formula	space group	case	functional	result	experiment
orthorhombic YSc2O4	Cmmm	(111) surface plane	r2SCAN+rVV10	E_vac − E_F 2.9 eV	-
cubic HfNb3C4	Pm-3m	dilute Be impurity	r²SCAN	ΔH_sol(Be on C site) 1.40 eV; solution energy of Be on the C site at saturation 1.83 eV; change in supercell volume on replacing one carbon atom with beryllium 4.4 Å3	-
tetragonal SrZnSe2	P-4m2	-	G0W0 with spin-orbit coupling	computed E_g 2.5 eV	-
cubic neodymium bismuthide	Fm-3m	-	r²SCAN	V/N 34 Å³ per atom	volume = 33.14 Å³/atom (diffraction)